Calculations on Sn8Si7C in R3m with SCAN yield a calculated band gap of 0.00 eV.
With DFT (PBEsol), we obtain for Ag$_{2}$GeS$_{3}$ in Cmc2$_{1}$, orthorhombic (+2.4% biaxial strain in the (100) plane) a volume of 21.9 Å³ per atom. In experiments on unstrained Ag2GeS3 (Cmc21), the volume is 22.06 Å³/atom (diffraction).
With DFT (PBEsol), we obtain for Al$_{2}$Co$_{3}$ in P4/mmm, tetragonal a formation energy of -0.46 eV per atom.
Calculations on Ni$_{2}$IrSi$_{4}$ in R$\bar{3}$m, rhombohedral with HSE06 hybrid DFT (remark: without LO-TO splitting) yield a highest zone-center phonon frequency of 393 cm⁻¹.
Calculations on Rh$_{2}$CrS$_{4}$ in Fd$\bar{3}$m, cubic with r2SCAN meta-GGA (remark: doubtful: the average over energy may be far from the value at the Fermi level itself, and can even change the other way) yield a density of states within about 0.4 eV of the Fermi level of 0.580 states/eV per atom.
Calculations on C$_{6}$H$_{6}$N$_{4}$O$_{2}$ in P$\bar{1}$, triclinic (+2% biaxial strain in the (100) plane, other dimensions held) with HISS (remark: doubtful) yield a mean electron effective mass of 2.13 electron masses.
With DFT (PBEsol), we obtain for Be4ZnTe5 in R-3m a formation energy of 0.05 eV per atom.
Calculations on C$_{26}$H$_{26}$Br$_{2}$N$_{2}$O$_{3}$ in P$\bar{1}$, triclinic with HISS yield a calculated band gap of 1.74 eV.